Q: What does HSE06 hybrid DFT give for CaSnS2 (space group P4/nmm) (started as Pmn21)?
A: The V/N is 24.1 Å³/atom.

Q: What does DFT-LDA give for ruthenium aluminide (space group R-3m)?
A: The V/N is 12.9 Å³/atom.
In the lab, RuAl (Pm-3m) shows a volume of 13.39 Å³/atom (diffraction).

Q: What does PET-OMAD-S (machine-learned potential) give for cubic titanium disulfide (space group Fd-3m)?
A: The V/N is 18.5 Å³/atom.
Experiment gives TiS2 (C2/m) a volume of 39.12 Å³/atom (diffraction).

Q: What does DFT (PBEsol) give for GeIn (space group P4/mmm)?
A: The V/N is 21.8 Å³/atom.

Q: What does BEEF-vdW give for AuTi3 (space group P4/mmm) ((001) in-plane biaxial strain of -1%)?
A: The V/N is 17.2 Å³/atom.
As measured, unstrained AuTi3 (Pm-3m) has a volume of 17.83 Å³/atom (diffraction).

Task: estimate the MS0 result for Ca2PF (space group Pmmn).
Answer: V/N 21.6 Å³/atom

Q: What does PET-OMat-S (machine-learned potential) give for Ga2LaPdSi (space group Imm2)?
A: The V/N is 19.3 Å³/atom.

Q: What does DFT-LDA give for stannite CdCu2SnTe4 ([100] axis strained uniaxially by +0.75%)?
A: The V/N is 28.3 Å³/atom.

Task: estimate the HSE06 hybrid DFT result for Ga2LuAlS6 (space group R3).
Answer: V/N 19.5 Å³/atom

Q: What does DFT-LDA give for CNTaTi (space group Pmm2)?
A: The V/N is 10.3 Å³/atom.

Q: What does PET-OMat-S (machine-learned potential) give for AuCa2Sb (space group Fm-3m)?
A: The V/N is 26.7 Å³/atom.

Q: What does vdW-DF give for AuSiSrZn2 (space group Fmm2)?
A: The V/N is 21.4 Å³/atom.

Q: What does DFT (PBEsol) give for Mg3SSe2 (space group Immm)?
A: The V/N is 19.3 Å³/atom.

Task: estimate the HSE06 hybrid DFT result for As2HfS2Zr (space group Imm2).
Answer: V/N 18.9 Å³/atom

Task: estimate the HSE06 hybrid DFT result for ScRuNiAl (space group F-43m).
Answer: V/N 14.1 Å³/atom

Q: What does HSE06 hybrid DFT give for Y2CoGe3 (space group Cm)?
A: The V/N is 18.9 Å³/atom.